Q: What does M06-SX give for Ca3Sc4O9 [R-3]?
A: The theoretical E_g is 5.57 eV.

Task: estimate the DFT-PBEsol result for Bi4Al3GaO12 [P-1].
Answer: CBM effective mass 0.51 m_0

Task: estimate the rVV10 result for Sn3S5Se [P3m1] (remark: doubtful: it relaxed to a cell whose proportions differ from the given one's by over 8%).
Answer: formation energy from the elements -0.21 eV/atom

Task: estimate the MACE-MPA-0 (machine-learned potential) result for Mg2HgZn3Te6 [#156] (remark: without LO-TO splitting).
Answer: highest Γ-point phonon frequency 263 1/cm

Experiment gives SrTa2O6 (phase not stated) a band gap of 4.4 eV (powder).
Q: What does RS-DDH give for SrTa2O6 [#162]?
A: The theoretical E_g is 6.90 eV.

Task: estimate the DFT-PBEsol result for Ti2Pd2Au2InAl [P-4m2].
Answer: average volume per atom 16.2 A^3/atom

Task: estimate the DFT (r2SCAN) result for AgCuSn [#139].
Answer: average DOS within approximately ±0.2 eV of the Fermi level 0.305 states/eV per atom

Task: estimate the r²SCAN+SOC result for CaTi2Ir2 [#139].
Answer: formation energy from the elements -0.80 eV/atom

Task: estimate the DFT-PBEsol result for Cu2CdSnTe3S [Cm].
Answer: average volume per atom 27.0 A^3/atom

Q: What does DFT-PBEsol give for Y2OS2 [Ibam]?
A: The hole conductivity effective mass (directional harmonic mean) is 0.454 m_0, the G_Hill is 43.72 GPa, the VRH-averaged elastic modulus E is 114.4 GPa, the maximum zone-centre vibrational frequency of the computational cell is 545.3 1/cm, the VRH Poisson's ratio is 0.308 and the longitudinal sound velocity v_l (polycrystalline) is 5.887 km/s.

Task: estimate the DFT (r2SCAN) result for Y2CuSn [#123].
Answer: average volume per atom 24.0 A^3/atom

Q: What does DFT-PBEsol give for Na2SiSeO6 [#146] ((11-20) biaxial strain, ε = +1.5%)?
A: The static ε_r is 8.4.

Q: What does hybrid DFT (HSE06) give for TaNb5 [#65]?
A: The average volume per atom is 17.9 A^3/atom.

Q: What does hybrid DFT (HSE06) give for YSc2AlN4 [#166]?
A: The average volume per atom is 11.3 A^3/atom.

Q: What does PBEsol+SOC give for CeAu2Mg [#225]?
A: The largest atomic spin magnetic moment is 0.421 Bohr magnetons and the maximum absolute m_orb over all atomic sites is 0.423 Bohr magnetons.

Task: estimate the hybrid DFT (HSE06) result for Hg2Be3S2Te3 [#44].
Answer: formation energy from the elements -0.44 eV/atom

Task: estimate the SCAN+rVV10 result for NbCoPd [#44].
Answer: average DOS within approximately ±0.2 eV of the Fermi level 0.612 states/eV per atom and Fermi velocity averaged over the Fermi surface 3.008 10⁵ m/s

Q: What does evGW@r²SCAN give for ordered Sr0.25Ca0.75Cl2 [#221]?
A: The theoretical E_g is 8.45 eV.

Task: estimate the HSE06+D3(BJ) result for WMo2S4Te2 [#8] (+1% uniaxial deformation along [010]).
Answer: theoretical E_g 1.20 eV

Q: What does DFT-PBEsol give for In2AlP2N [#156]?
A: The average volume per atom is 20.1 A^3/atom.

Q: What does DFT-PBEsol give for L10 NiPt?
A: The lowest ω_opt(Γ) (< 0 if imaginary) is 185.0 1/cm.

Q: What does HSE12s give for CoPdSi [P4/nmm]?
A: The average DOS within approximately ±0.4 eV of the Fermi level is 0.363 states/eV per atom.

In the lab, MgP4 (P21/c) shows a volume of 19.46 Å³/atom (diffraction).
Task: estimate the AM05 result for MgP4 [P21/c].
Answer: average volume per atom 19.4 A^3/atom

Q: What does hybrid DFT (HSE06) give for ordered HfSi0.75Ge0.25 [#25]?
A: The average DOS within approximately ±0.2 eV of the Fermi level is 0.257 states/eV per atom.